DFT results

[r2SCAN] zinc-blende germanium carbide [No. 216], +2.4% uniaxial strain parallel to [111] (remark: without LO-TO splitting): highest phonon wavenumber at q = 0 (without LO–TO splitting) = 668 cm^-1
[r2SCAN] ordered In0.5Ga0.25Al0.25Sb [No. 115] (remark: without LO-TO splitting): highest phonon wavenumber at q = 0 (without LO–TO splitting) = 318 cm^-1
[PET-OMat-S (machine-learned potential)] PtCoGe [No. 216] (remark: without LO-TO splitting): highest phonon wavenumber at q = 0 (without LO–TO splitting) = 245 cm^-1
[MACE-MPA-0 (machine-learned potential)] MgZn2Se3 [No. 156] (remark: without LO-TO splitting): highest phonon wavenumber at q = 0 (without LO–TO splitting) = 300 cm^-1
[SevenNet-l3i5 (machine-learned potential)] ThFeSe3 [No. 63] (remark: without LO-TO splitting): highest phonon wavenumber at q = 0 (without LO–TO splitting) = 217 cm^-1
[PBEsol] tetragonal silicon disulfide [No. 122], -1.5% uniaxial strain parallel to [100] (remark: without LO-TO splitting): highest phonon wavenumber at q = 0 (without LO–TO splitting) = 542 cm^-1 [measured: unstrained SiS2 (bulk chain structure of edge-sharing tetrahedra, Ibam): highest zone-centre phonon 630 cm⁻¹ (Raman)]
[SevenNet-0 (machine-learned potential)] ordered CsI0.5Br0.5 [No. 225] (remark: without LO-TO splitting): highest phonon wavenumber at q = 0 (without LO–TO splitting) = 51 cm^-1
[MACE-MPA-0+D3(BJ) (machine-learned potential)] Hg3Zn3OTe5 [P3m1] (remark: without LO-TO splitting): highest phonon wavenumber at q = 0 (without LO–TO splitting) = 461 cm^-1
[SevenNet-0 (machine-learned potential)] CoCu [No. 187] (remark: without LO-TO splitting): highest phonon wavenumber at q = 0 (without LO–TO splitting) = 248 cm^-1
[SevenNet-l3i5 (machine-learned potential)] InCu7O4 [No. 12] (remark: doubtful: it relaxed to a cell whose proportions differ from the given one's by over 8%; without LO-TO splitting): highest phonon wavenumber at q = 0 (without LO–TO splitting) = 620 cm^-1
[PBEsol] strontium titanate [No. 160] (remark: without LO-TO splitting): highest phonon wavenumber at q = 0 (without LO–TO splitting) = 544 cm^-1 [measured: SrTiO3 (cubic perovskite, Pm-3m): highest zone-centre phonon 546 cm⁻¹ (earlier experimental reports)]
[PBEsol] GaAl2N3 [No. 164], +2.4% equibiaxial strain in (10-10) (remark: without LO-TO splitting): highest phonon wavenumber at q = 0 (without LO–TO splitting) = 730 cm^-1